Calculated properties

LiPH2S2 (C2/m) | DFT-HSE06 | theoretical Eg^dir 3.62 eV
tetragonal InAsO4 (I-4) | r2SCAN+rVV10 | magnetic moment per atom 0.00 μB per atom
orthorhombic PbO | DFT-r2SCAN | m*_DOS,e 1.04 m_e | m*e along the lightest axis 0.29 m_e | maximum directional electron effective mass 0.51 m_e | vertical energy gap from the conduction band edge to the next band up 0.06 eV | density of states effective mass of holes mdh 4.68 m_e | hole effective mass in the lightest direction 1.73 m_e
Sr2Cu2Ga (P-3m1) | DFT-PBEsol | electron-phonon-coupling-weighted log-average phonon energy 9.2 meV | λ × mean-squared phonon energy 43 meV²
Lu2IrPt (Fm-3m) | anisotropic Eliashberg theory in PBEsol | superconducting transition temperature from anisotropic Eliashberg theory 0.0 K
BaMn2As2 (I4/mmm) | DFT-HSE06 | theoretical band gap 1.01 eV; vs expt.: band gap = 0.86 eV (single crystal, infrared transmission)
ZnS2 (Pa-3) | r2SCAN, of the electrons alone | optical refractive index 2.746 | Δn 0.000
tetragonal AcBiTe (P4/nmm) | r2SCAN+D4 | cell volume per atom 35.1 Å³ per atom